[DFT-PBEsol] cubic caesium bromide [Fm-3m], on the lattice of CsCl: mean electronic relative permittivity = 2.876, long-wavelength refractive index (mean over directions) = 1.696, birefringence (extraordinary less ordinary index) = 0.000 [measured: unstrained CsBr (Pm-3m): electronic permittivity 2.78 (square of refractive index), refractive index 1.703 (powder, at 589 nm, grain immersion in white light)]
[r2SCAN+D3(BJ)] tetragonal Cs₃NbO₈ [I-42m]: mean electronic relative permittivity = 2.811, long-wavelength refractive index (mean over directions) = 1.677, birefringence (extraordinary less ordinary index) = 0.002
[DFT-PBEsol] rock-salt NaCl [Fm-3m]: mean electronic relative permittivity = 2.565, long-wavelength refractive index (mean over directions) = 1.602, birefringence (extraordinary less ordinary index) = 0.000 [measured: electronic permittivity 2.25 (NaCl structure, square of refractive index), refractive index 1.54 (visible)]
[DFT-PBE] h-scandium(III) nitride [P6₃/mmc] (remark: doubtful): mean electronic relative permittivity = 8.150, long-wavelength refractive index (mean over directions) = 2.855 [measured: ScN (Fm-3m): electronic permittivity 8.3 (film, spectroscopic ellipsometry), refractive index 2.46]
[DFT-PBE] monoclinic Zr₂As₃PS₁₂ [Pm], +1.5% shear strain between [001] and [010] (remark: doubtful): mean electronic relative permittivity = 7.034, long-wavelength refractive index (mean over directions) = 2.652
[DFT (LDA)] cubic tricesium bismuthide [Fm-3m], at 2 GPa (remark: doubtful): mean electronic relative permittivity = 9.749, long-wavelength refractive index (mean over directions) = 3.122
[DFT-PBEsol] orthorhombic Rb₂Ni₃S₄ [Fmmm], -2.25% uniaxial strain along [010], other dimensions held (remark: doubtful): mean electronic relative permittivity = 7.333, long-wavelength refractive index (mean over directions) = 2.708
[DFT (LDA)] rhombohedral K₄CdP₂ [R-3m], +3% uniaxial strain along [0001], other dimensions held (remark: doubtful): mean electronic relative permittivity = 5.104, long-wavelength refractive index (mean over directions) = 2.259